Mn3Co4Ge (P4/mmm, No. 123) | SOGGA | density of states within about 0.2 eV of the Fermi energy: 0.610 states/eV per atom | spin polarization P close to the Fermi level: 90.28 % | largest local spin magnetic moment μ_spin: 2.876 μ_B
ScPd2Sb (Immm, No. 71) | PET-OMat-S (machine-learned potential) | isotropic shear modulus μ (Hill approximation): 22.91 GPa | Young's modulus (Voigt–Reuss–Hill average): 64.45 GPa | total energy with respect to the Fm-3m structure: -13.10 meV/atom | VRH Poisson's ratio: 0.407 | polycrystalline longitudinal sound velocity: 4.091 km s⁻¹ | vt (polycrystal): 1.621 km s⁻¹
Cs2TlAlCl6 (Fm-3m), on the lattice of Cs2TlRhCl6 | DFT-PBEsol | isotropic shear modulus μ (Hill approximation): 9.93 GPa | Young's modulus (Voigt–Reuss–Hill average): 26.71 GPa | elastic stiffness coefficient c11: 60.17 GPa | elastic stiffness coefficient c12: 13.10 GPa | elastic stiffness coefficient c44: 5.07 GPa
fluorite-type PtSn2, +1.5% biaxial strain parallel to (111) | GW (G0W0 from PBE) | calculated band gap: 0.00 eV
CaTe2O5 (C2/c, No. 15) | MACE-MPA-0+D3(BJ) (machine-learned potential) | V/N: 16.5 Å³/atom; vs expt.: CaTe2O5 (P21/c): volume 16.87 Å³/atom (293 K, diffraction)
GdCoPbSi2 (Ama2, No. 40) | DFT-PBEsol | V/N: 18.4 Å³/atom
LaAg2AlPb (I4mm, No. 107), ordering with I4mm symmetry, 50% of pairs unlike | DFT-PBEsol | heat of formation: -0.33 eV atom⁻¹
ordered Mg0.5Cd0.5Ni2Ga (Cmmm, No. 65), keeping the MgCdPt4Ga2 lattice | DFT-r2SCAN | average nearest-neighbor distance ⟨dNN⟩: 2.749 angstrom | mean bond length between the Ni site and its 12 nearest neighbours: 2.800 angstrom
ordered Sn0.5Si0.5N (Ima2, No. 46) | DFT-PBEsol | V/N: 12.5 Å³/atom
Ta2WN3 (P-6) | DFT-r2SCAN | V/N: 11.3 Å³/atom
Mg7S5Se2 (R-3m) | DFT-PBEsol | V/N: 18.2 Å³/atom
ordered In0.5Ga0.5Sb (P4/mmm, No. 123), uniaxial [110] strain of +3% | PET-OMat-S (machine-learned potential) | V/N: 27.3 Å³/atom
InSb3S2Te4 (Pm, No. 6), +2% biaxial strain parallel to (001) | evGW@r2SCAN | calculated minimum direct band gap: 1.001 eV
Mn3Fe3PtCo (P4mm, No. 99), +1.5% biaxial strain parallel to (001) | DFT-r2SCAN | density of states within about 0.2 eV of the Fermi energy: 0.923 states/eV per atom | spin polarization P close to the Fermi level: 2.16 % | largest local spin magnetic moment μ_spin: 3.082 μ_B
SbPOCl8 (Pnma), at 1.5 GPa | rev-vdW-DF2 | V/N: 24.2 Å³/atom; vs expt.: SbPOCl8 (Pnma) at ambient pressure: volume 26.86 Å³/atom (diffraction)
ordered InP0.4Sb0.6 (Immm, No. 71), under +1.12% shear between [100] and [001] | DFT-PBEsol | calculated band gap: 0.00 eV
B5AlN4P2 (R3), -0.5% biaxial strain in the (0001) plane | DFT (LDA) | hole conductivity effective mass (directional harmonic mean): 0.865 m_e
C6H4S4 (P21/c, No. 14), under 6 GPa | r2SCAN+rVV10 | me*: 0.92 m_e
Au2CoSn (F-43m, No. 216) | DFT-HSE06 | calculated band gap: 0.00 eV
Ti3Au2In (P4/mmm, No. 123), under 16 GPa | DFT-PBEsol (remark: doubtful) | largest local spin magnetic moment μ_spin: 0.000 μ_B
Zr2O (P-3m1, No. 164) | DFT-HSE06 | calculated band gap: 0.00 eV
ordered Sc0.25In0.25Al0.5N (P4/mmm, No. 123) | AM05 (remark: doubtful: it includes the strain energy of another functional's geometry) | heat of formation: -0.80 eV atom⁻¹
CsMnSb (P4/nmm, No. 129) | DFT-PBEsol | largest local spin magnetic moment μ_spin: 3.655 μ_B; vs expt.: ordered moment 4.31 μB (for Mn, at 10 K, by neutron diffraction)
ordered Cd0.25Mg0.5Zn0.25S (P3m1, No. 156) | AM05 | bulk elastic modulus: 59 GPa
Bi3Se4 (R-3m), -2% uniaxial strain along [0001] | r2SCAN+D3(BJ) | calculated band gap: 0.00 eV
CH4N2O (P4/nmm, No. 129) | RS-DDH | calculated band gap: 8.18 eV
hematophanite (Pb4Fe3O8Cl), under 6 GPa | DFT-PBEsol | magnetic moment: 0.66 μB/atom
RuCuAl3 (I4mm, No. 107) | PET-OMat-S (machine-learned potential) | bulk elastic modulus: 142 GPa
CsAsCl6 (F-43m, No. 216) | RS-DDH | calculated minimum direct band gap: 4.579 eV
Th4N2Bi2SO (C222, No. 21), +1% biaxial strain parallel to (100) | DFT-HSE06 | calculated minimum direct band gap: 0.607 eV | energy relative to the unstrained structure: 2.307 meV/atom | mean in-plane stress (negative in compression): 1.649 GPa
Au3PSSe3 (Cm) | PBEsol+D3(BJ) | calculated band gap: 0.00 eV
Zr2CrN (P63/mmc, No. 194) | DFT-r2SCAN (remark: not the ground state) | heat of formation: -0.76 eV atom⁻¹